Compound & Symmetry & System & observed & Method & Remark & Result \\
\hline
TaTiPN & I$\bar{4}$m2 & - & - & DFT-PBE & doubtful: it includes the strain energy of another functional's geometry & ΔH$_f$ -0.8 eV atom⁻¹ \\
Al8Sb7As & Fmm2 & - & - & DFT-PBEsol & - & harmonic mean of the directional hole effective masses 0.179 m_0 \\
HfZrVN3 & P3m1 & (11-20) surface, 4.7 Å film & - & DFT-PBE & doubtful & average nearest-neighbour interatomic distance 2.048 Å; film thickness (nucleus to nucleus) 3.147 Å; shortest interatomic contact 1.894 Å \\
zirconium mononitride (ZrN) & P6$_3$/mmc & - & - & rev-vdW-DF2 & doubtful & average electron speed at the Fermi level 4.669 10⁵ m/s \\
Mg$_2$Mn$_2$N & Cmmm & substitutional Cd on the Mn site (CdMn) (12-fold site), substitution level 1/12 & - & DFT-PBE & - & energy of substitution -1.2 eV \\
LaAu & Cmcm & neutral B interstitial (B$_\text{i}$), biaxially strained by -0.5% in the (001) plane, supercell of 24 atoms, lanthanum-rich & - & DFT-PBEsol & - & formation energy 1.1 eV \\
ScInN2 & P-4m2 & - & - & DFT-PBE & - & volume 15 Å³ per atom \\
Ir$_3$Pd & Pm$\bar{3}$m & - & - & DFT (LDA) & - & volume 14 Å³ per atom \\
pyrite-type palladium diselenide & - & - & PdSe2 (Pbca): volume = 21.20 Å³/atom (diffraction) & PET-OMat-S (machine-learned potential) & - & volume 21 Å³ per atom \\
Mo$_2$Se$_3$Te & P3m1 & substitutional As on the Se site (AsSe) (site 1 of 3), 1-in-12 doping, with -3% equibiaxial strain parallel to (0001) & - & PET-MAD-S 1.6+D3(BJ) (machine-learned potential) & - & energy of substitution 0.9 eV \\
lutetium (Lu) & P6$_3$/mmc & - & - & DFT-PBE & - & average DOS within approximately ±0.2 eV of the Fermi level 1.737 states/eV per atom; average electron speed at the Fermi level 2.945 10⁵ m/s \\
beta-InGaO$_3$ & - & (100) slab, film 12.9 angstroms in thickness & - & DFT-PBE & - & surface formation energy 0.4 J/m2 \\